Formula; Space group; measured; Functional; Remark; Cell volume per atom [Å3/atom]
WYN3; Pmc21, no. 26; -; r²SCAN; -; 12.9
Ga4In5Zn; C2/m, no. 12; -; PET-OMat-S (machine-learned potential); doubtful: it relaxed to a cell whose proportions differ from the given one's by over 8%; 23.4
half-Heusler NiZrGe; F-43m, no. 216; -; HSE06; -; 16.6
VSn2; P6222; VSn2 (Fddd): volume 20.24 Å³/atom (diffraction); r2SCAN+rVV10; -; 19.5
Hf3ZrNi4Ga2BiSb; C2; -; PET-OMat-S (machine-learned potential); -; 18.3
Cs4Sb2O5; Cm, no. 8; -; PBEsol; -; 26.6
InMgCsAs2; C2/m, no. 12; -; PET-MAD-S 1.6 (machine-learned potential); -; 32.3
Ba2Pt4InSn; P-3m1; -; PBEsol; -; 25.1